Simulation summary

rhombohedral Au4Y3 (R-3, No. 148) / r²SCAN / theoretical energy band gap 0.00 eV
Ti2MoW3Al10 (P4mm) / PET-MAD-S 1.6 (machine-learned potential) / formation energy from the elements -0.21 eV atom⁻¹
tetragonal GaLaGe (I4_1md, No. 109) / GGA-PBEsol / softest optical mode frequency at q = 0 (negative if unstable) -37.73 cm⁻¹
hexagonal silicon carbide (SiC) (P-6m2, No. 187) / GGA-PBEsol / cell volume per atom 8.9 Å³ per atom [measured: SiC (R3m): volume 10.33 Å³/atom (diffraction)]
AlP (P63/mmc) / r2SCAN+rVV10 / theoretical lowest direct band-gap energy E_dir 1.523 eV [measured: AlP (zincblende, F-43m): smallest direct gap 3.63 eV (at zone centre, extrapolated to 0 K)]
tetragonal ordered In0.75Al0.25P (P-4m2, No. 115) / GGA-PBEsol / c33 99.86 GPa / c44 46.24 GPa / ν_VRH 0.290 / Vickers hardness (empirical model) 5.285 GPa / longitudinal wave speed c_L in a polycrystal 5.255 km s⁻¹ / isotropic aggregate V_S 2.860 km s⁻¹
tetragonal Sn2LaKO6 (P4/mmm, No. 123), -1% (110) biaxial strain / PET-OMat-S (machine-learned potential) / strain energy E_s 2.505 meV/atom / average in-plane stress (tensile positive) -2.930 GPa
CdZnSnO4 (Pmma) / r²SCAN / softest optical mode frequency at q = 0 (negative if unstable) 43.68 cm⁻¹
cubic lithium bismuthide / r²SCAN / cell volume per atom 18.8 Å³ per atom
trigonal ordered WSe0.5Te1.5 (P3m1, No. 156) / optB88-vdW / cell volume per atom 25.4 Å³ per atom
orthorhombic MgSn2CdO4 (Imm2, No. 44) / MACE-MPA-0 (machine-learned potential) / softest optical mode frequency at q = 0 (negative if unstable) 44.43 cm⁻¹
orthorhombic ordered Ir2Ge0.75Si0.25 (Pmm2, No. 25) / GGA-PBEsol / density of states N(E) averaged over approximately E_F ± 0.4 eV 0.489 states/eV per atom